DFT results

Q: What does HISS+SOC give for SrW2O6 (C2/m)?
A: The volume per atom is 14 Å³ per atom.

Q: What does GGA-PBEsol give for NiAuIn4 (No. 123)?
A: The volume per atom is 21 Å³ per atom.

When FeC2N2S2 (C2/m) is measured, the volume is 16.92 Å³/atom (10 K, diffraction).
Task: estimate the BEEF-vdW result for FeC2N2S2 (P-1).
Answer: volume per atom 17 Å³ per atom

Q: What does PET-MAD-S 1.6 (machine-learned potential) give for LaPtAsF (No. 129) (remark: doubtful: it relaxed to a cell whose proportions differ from the given one's by over 8%)?
A: The volume per atom is 18 Å³ per atom.

Q: What does PET-MAD-S 1.6 (machine-learned potential) give for W2IrRh (No. 65)?
A: The volume per atom is 15 Å³ per atom.

Q: What does GGA-PBEsol give for AlB2 (No. 191) (uniaxial [11-20] strain of +1.2%)?
A: The volume per atom is 9 Å³ per atom.

Q: What does PET-OMAD-S (machine-learned potential) give for Mg3Pb3Se5Te (No. 156)?
A: The volume per atom is 32 Å³ per atom.

Task: estimate the r²SCAN result for BiInSb2Se6 (Imm2).
Answer: volume per atom 27 Å³ per atom